Simulation summary

We ran DFT-HSE06 on Chevrel-phase MgMo3Se4 (P-1) and found that its theoretical band gap is 1.74 eV. We ran DFT-r2SCAN on Zr5N6 (C2/m) and found that its theoretical band gap is 0.00 eV. We ran HSE06 with spin-orbit coupling on kesterite Cu₂ZnSiTe₄ and found that its theoretical band gap is 1.05 eV. Experimentally, Cu2ZnSiTe4 (stannite, I-42m) has a band gap of 1.47 eV (300 K, direct). We ran r²SCAN+rVV10 on KSc₃O₅ (P2₁/m, monoclinic) and found that its theoretical band gap is 3.78 eV. We ran DFT-HSE06 on CaMg4O5 (I4/m) and found that its theoretical band gap is 5.99 eV. We ran DFT-r2SCAN on Ca₄SnSe₄S (C2/m, monoclinic) and found that its theoretical band gap is 2.07 eV. We ran G0W0 with spin-orbit coupling on K3AgSn3Se8 (P4/nbm) and found that its theoretical band gap is 2.32 eV. Measurements on it find a band gap of 1.8 eV. We ran DFT-HSE06 on Ra₂Ba₂O(O₂)₃ (C2/m, monoclinic) and found that its theoretical band gap is 4.14 eV. We ran DFT-HSE06 on h-BN-type zinc oxide (P6₃/mmc, hexagonal) and found that its theoretical band gap is 2.73 eV. As measured, ZnO (P63mc) has a band gap of 3.37 eV (300 K). We ran DD-RSH-CAM with spin-orbit coupling on Cs₂AuF (Pnma, orthorhombic) and found that its theoretical band gap is 4.13 eV. When Be₃₁InPTe₃₁ (P1, triclinic) is calculated with DFT-HSE06, the theoretical band gap is 2.57 eV. We ran DFT-r2SCAN on Na4SiO4 (P-421c) and found that its theoretical band gap is 4.06 eV.